Computed values

## Sr2LiSi in Amm2
rev-vdW-DF2 results
cell volume per atom: 31.1 A^3/atom

## ScP in P63/mmc
r2SCAN results
cell volume per atom: 19.1 A^3/atom
observed: ScP (Fm-3m): volume = 18.74 Å³/atom (diffraction)

## TaAu2Cu in P4/mmm
PBEsol results
cell volume per atom: 15.6 A^3/atom

## MgSiO3 post-perovskite in Cmcm
PET-OMAD-S (machine-learned potential) results
cell volume per atom: 8.2 A^3/atom
observed: MgSiO3 (Pbca): volume = 10.43 Å³/atom (diffraction)

## Nb3Te2 in I4/mmm, under biaxial strain of +2% in the (001) plane
rVV10 results
cell volume per atom: 24.0 A^3/atom

## wolframite-type InVO4 in P2/c, at 3 GPa
r2SCAN results
cell volume per atom: 10.8 A^3/atom
observed: InVO4 (Cmcm) at ambient pressure: volume = 13.53 Å³/atom (diffraction)

## OSc3Zn in P63/m
MACE-MPA-0 (machine-learned potential) results
cell volume per atom: 16.8 A^3/atom

## CaMgPSbSr in Cmc21
r2SCAN+D3(BJ)-ATM+SOC results
cell volume per atom: 28.2 A^3/atom